Simulation summary

Mn5C2 [C2/c], +1.5% biaxial strain in the (001) plane by GGA-PBE -> calculated band gap 0.00 eV
SiO2 [I4/mmm], under uniaxial strain of -3% in the [100] direction, other dimensions fixed by HSE06@PBE -> calculated band gap 7.20 eV; vs lab value: unstrained SiO2 (amorphous, fused silica): band gap = 9.0 eV (298 K)
pyrite-type PdS2 by rVV10 -> calculated band gap 0.00 eV; vs lab value: PdS2 (Pbca): band gap = 0.7 eV
In5BN4P2 [P3m1] by HSE06+D3(BJ) -> calculated band gap 0.00 eV
Y2Sc2GaN5 [R3m] by WC -> calculated band gap 0.38 eV
WAlN2 [Pmm2] by SCAN -> calculated band gap 0.00 eV
Pb2SnTiO6 [P4mm], pressurized to 6 GPa by HSE -> calculated band gap 2.94 eV
ordered Ba0.5Sr0.5ZrO3 [Amm2] by DFT-LDA -> calculated band gap 3.20 eV